Calculated properties

r2SCAN run on HfZr3N4 (Imm2), Cl substituting for N (next to 2 Hf and 4 Zr), 12.5% Cl finished: lattice parameter a = 3.227 angstrom, b lattice parameter = 11.27 angstrom, c-axis lattice parameter = 5.576 angstrom, mean dopant-site bond length (CN = 6) = 2.489 angstrom, ΔV/V (per-atom volumes) = 6.071 %
HSEsol run on TiBrCl(100) slab (P4/nmm), 11.5 Å thin film finished: net magnetic moment μ = 0.67 Bohr magnetons per atom
HSE06@PBE run on Sn3S2Se4 (R3) finished: calculated direct gap E_g,dir = 1.727 eV
HSEsol run on Cs2PtI6 (Fm-3m) finished: calculated maximum gap around the Fermi energy = 1.148 eV, calculated occupied-unoccupied gap = 1.148 eV [observed: optical gap 1.3 eV (powder, UV-vis-NIR with integrating sphere)]